Simulation summary

SnGeSi2O8 (P3), +1.6% biaxial strain in the (0001) plane by PBE => average volume per atom 19 A^3/atom
tetragonal Co3Cu2Ni3 (#115) by PBEsol => average volume per atom 11 A^3/atom
InB5N6 (Cm) by r²SCAN => average volume per atom 8 A^3/atom
orthorhombic As4Ca3In2 (#58), ε_biax = -3% in the (010) plane by PBEsol (remark: doubtful: the gap is so narrow that the bands may be inverted) => hole conductivity effective mass (directional harmonic mean) 0.091 m₀
wurtzite cadmium telluride by PBE => a 4.676 angstrom, c lattice constant 7.665 angstrom, volumetric mass density 5.492 g/cm³, ⟨dNN⟩ 2.866 angstrom, min. Te–1NN distance 2.866 angstrom, maximum distance from Te to its first-shell neighbors 2.871 angstrom; vs measured: a = 4.57, c = 7.47 Å (wurtzite, 298 K), density = 5.9 g/cm³ (wurtzite, 300 K)
TiMn5Sn2 (Amm2), +1.5% biaxial strain in the (100) plane by PBE (remark: doubtful) => maximum distance from Ti to its first-shell neighbors 3.065 angstrom, (100) out-of-plane strain -0.886 %
monoclinic C7Hf5Zr2 (#12) by PET-OMAD-S (machine-learned potential) => average volume per atom 12 A^3/atom
tetragonal CoNd2O4 (#139) by SevenNet-0 (machine-learned potential) => average volume per atom 13 A^3/atom
rhombohedral S3Se2Zn5 (#160) by LDA => average volume per atom 20 A^3/atom
rhombohedral Cd6HgTe7 (#160), +1.5% strain applied along the [0001] axis by Stillinger-Weber (force field) => strain energy per atom 1.362 meV atom⁻¹, uniaxial stress σ (positive in tension) 0.878 GPa
zinc-blende GaSb (F-43m) by PBEsol+D3(BJ) => Poisson's ratio (Voigt–Reuss–Hill average) 0.266, calculated Vickers hardness (empirical relation) 4.839 GPa, speed of sound (longitudinal, polycrystalline) 4.179 km s⁻¹, speed of sound (shear waves, polycrystal) 2.361 km s⁻¹, ΘD (elastic) 258.5 K; vs measured: Poisson's ratio = 0.248 (isotropic average of measured elastic constants), Knoop hardness = 448 kgf/mm² (single crystal), longitudinal speed of sound = 4.26 km/s (298 K), transverse speed of sound = 2.52 km/s, Debye temperature = 266 K (zincblende, 300 K)
Mo3Si3C5 (Cm), on the lattice of Nb3Si3C5 by PBEsol => ⟨dNN⟩ 1.927 angstrom, ⟨d⟩ from the Mo site to its 9 NNs 2.450 angstrom
MgSO4 (Cmcm) by PBEsol (remark: doubtful) => hole conductivity effective mass (directional harmonic mean) 2.101 m₀
rhombohedral BiGe2SbSe5 (#160) by LDA => average volume per atom 25 A^3/atom
rock-salt yttrium monoselenide, at a pressure of 1 GPa by PBE => average volume per atom 24 A^3/atom; vs measured: YSe (Fm-3m) at ambient pressure: volume = 23.76 Å³/atom (diffraction)
tetragonal Br6K2Pb (#128) by r²SCAN (remark: doubtful) => hole conductivity effective mass (directional harmonic mean) 1.321 m₀
tetragonal AuCs2F4 (#139) by SevenNet-l3i5 (machine-learned potential) => heat of formation -2.0 eV per atom
orthorhombic CuLaO3Rb (#44), at a pressure of 2 GPa by MACE-MPA-0 (machine-learned potential) => average volume per atom 16 A^3/atom
monoclinic B4CoFePt2 (#6), ε_biax = +0.8% in the (100) plane by LDA => a 3.790 angstrom, b lattice parameter 3.044 angstrom, c lattice constant 6.347 angstrom, volumetric mass density 12.43 g/cm³, ⟨dNN⟩ 1.944 angstrom, min. B–1NN distance 1.808 angstrom
Cu3AsP2Cl2 (Fmm2), at 6 GPa by PET-OMAD-S (machine-learned potential) => average volume per atom 17 A^3/atom
Ga2Al3As4Bi (R3m) by SevenNet-0 (machine-learned potential) (remark: without LO-TO splitting) => highest optical phonon frequency at Γ 303 cm⁻¹
orthorhombic Co3Fe3Ni2 (#47), at a pressure of 2 GPa by PBEsol => magnetic moment per atom 1.7 Bohr magnetons per atom
monoclinic potassium pyrovanadate (#12) by PBE+U => a 10.50 angstrom, b lattice parameter 6.345 angstrom, c lattice constant 7.378 angstrom, conventional unit-cell parameter β 101.3 deg; vs measured: a = 10.222, b = 6.231, c = 7.282 Å (powder X-ray diffraction, on the paper's own axes)
rhombohedral CdMnSeTe (#160), +2% strain applied along the [0001] axis by PBEsol (remark: not the ground state) => a 4.336 angstrom, c lattice constant 21.55 angstrom, volumetric mass density 5.308 g/cm³, ⟨dNN⟩ 2.629 angstrom, min. Se–1NN distance 2.581 angstrom, maximum distance from Se to its first-shell neighbors 2.644 angstrom